SnSi2O6 (C2/c), +0.5% biaxial strain parallel to (100) / DFT (PBEsol) / ΔE vs. the undeformed cell: 0.291 meV per atom / average in-plane stress (tensile positive): 1.091 GPa
IrNi3Si4 (Cc), -0.8% uniaxial strain along [001] / PET-OMat-S (machine-learned potential) / mean atomic volume: 12.8 Å³ per atom
Al2GaIn4P7 (R3m) / DFT (PBE) / electron effective mass m*: 0.10 m_e
ZnMgCl4 (P2/m), cell parameters taken from MgCdCl4 / PBE+D3(BJ) / static dielectric constant: 8.3
CuGaSSe (Cc), at 4 GPa / RPBE / calculated minimum direct band gap: 0.871 eV [measured: CuGaSSe (I-42d) at ambient pressure: optical gap = 1.92 eV (temperature not clearly stated, probably 77 K, absorption)]
stishovite (SiO2) / WC / calculated energy gap: 5.03 eV [measured: optical gap = 8.75 eV (single crystal, 290 K, optical absorption threshold)]
ilmenite-type NbLiO3 / GW (G0W0 from PBEsol) / calculated energy gap: 5.78 eV [measured: NbLiO3 (R3c): band gap = 4.0 eV (approximate)]
Hf3Si3N8 (C2) / GLLB-SC (remark: doubtful) / harmonic average of the effective mass of holes over crystal directions: 3.293 m_e
PbCl2, sheet, +4.5% biaxial strain in its plane / DFT (PBEsol) / VBM depth below vacuum: 7.17 eV
Cr3LaBa2O9 (C2) / PBE+U / largest on-site spin moment: 2.830 μ_B
GaN (P6_3/mmc) / DFT-LDA / calculated minimum direct band gap: 2.069 eV [measured: GaN (P63mc): band gap = 3.42 eV (direct)]
Fe (Fm-3m), +1.6% (001) biaxial strain, out-of-plane dimension fixed / DFT-LDA (remark: doubtful) / calculated energy gap: 0.00 eV [measured: unstrained Fe (phase not stated): band gap = 0 eV (a metal, no gap)]
Sr2ScTaO6 (P4/mmm), +5.4% shear strain between [110] and [001] / DFT (PBEsol) (remark: doubtful) / harmonic average of the effective mass of holes over crystal directions: 1.450 m_e
NaMgP (P63mc), +1.5% biaxial strain in the (0001) plane / DFT-LDA / mean atomic volume: 24.1 Å³ per atom
rock-salt LaP, +1.2% biaxial strain parallel to (001) / DFT (PBEsol) (remark: without LO-TO splitting) / maximum zone-center phonon frequency (no LO-TO splitting): 185 cm-1
MgCdZn2O4 (Pm), +3% shear strain between [100] and [010] / DFT (PBEsol) / harmonic average of the effective mass of holes over crystal directions: 0.506 m_e / ΔE vs. the undeformed cell: 1.101 meV per atom / shearing stress: 0.873 GPa
Si8C5Ge3 (Pm) / SevenNet-l3i5 (machine-learned potential) / arithmetic mean of the Voigt and Reuss shear moduli: 51.58 GPa / Hill-averaged Young's modulus: 136.1 GPa / isotropic Poisson ratio (VRH): 0.319 / longitudinal sound speed in the polycrystalline material: 7.203 km/s / v_t (polycrystal): 3.713 km/s / Debye temperature from elastic wave velocities: 514.3 K
Cu2AgPt (P2) / DFT (PBEsol) / DOS within ~0.2 eV of E_F: 0.380 states/eV per atom
FeSe (P6_3/mmc), cell parameters taken from MnSe / DFT-LDA / net spin moment: 0.00 μB per atom
GaInPSb (Pmm2) / DFT (PBEsol) / mean atomic volume: 26.9 Å³ per atom
chalcopyrite ZnSnP2 (I-42d), -3% uniaxial strain along [001] / DFT (PBEsol) / ΔE vs. the undeformed cell: 4.597 meV per atom / σ_uniaxial (tensile > 0): -2.100 GPa
AlBNP (P-6m2), -1% biaxial strain parallel to (0001) / PET-OMat-S+D3(BJ) (machine-learned potential) / ΔE vs. the undeformed cell: 5.607 meV per atom / average in-plane stress (tensile positive): -6.565 GPa
PdCo2Fe (P4mm) / DFT (PBE) / E_f: 0.02 eV atom⁻¹
Al2BiLuO6 (R3) / DFT (PBEsol) / calculated energy gap: 2.75 eV
CsCl-type OsHf / MACE-MPA-0 (machine-learned potential) (remark: without LO-TO splitting) / maximum zone-center phonon frequency (no LO-TO splitting): 138 cm-1
PdPtCoFe9 (Pm) / LDA (VWN) / net spin moment: 2.17 μB per atom
GeSi9 (R3m), ε_[1-100] = -1%, uniaxial / GFN1-xTB (tight binding) (remark: doubtful: the gap is so narrow that the bands may be inverted) / electron effective mass m*: 0.34 m_e
TiCaO3 (R3m) / SevenNet-l3i5 (machine-learned potential) / mean atomic volume: 12.0 Å³ per atom [measured: TiCaO3 (Pnma): volume = 11.17 Å³/atom (298 K, diffraction)]
ReVS4, isolated sheet, uniaxial ε = +3% along the shortest lattice translation / hybrid DFT (HSE06) / VBM depth below vacuum: 6.06 eV
SnMgS2 (P4mm) / rev-vdW-DF2 / harmonic average of the effective mass of holes over crystal directions: 0.732 m_e
SnCdO2 (P4mm), at 4.5 GPa / PBE+D3(BJ) (remark: doubtful: the gap is so narrow that the bands may be inverted) / harmonic average of the effective mass of holes over crystal directions: 0.463 m_e
double perovskite WCuBa2O6 / DFT (PBEsol) / density: 7.752 g/cm3 / mean nearest-neighbor separation: 2.101 Å / cell parameter a: 5.524 Å / cell parameter along the c axis: 8.676 Å / average of the 6 shortest interatomic distances from the Cu site: 2.122 Å [measured: a = 5.567, c = 8.629 Å (powder XRD)]